{"compound": "TeO3", "space_group": "Pnma", "method": "HSE06", "computed bandgap energy [eV]": 2.9, "experiment": "TeO3 (R-3c): band gap = 3.1 eV (reanalysis of a published diffuse reflectance spectrum)"}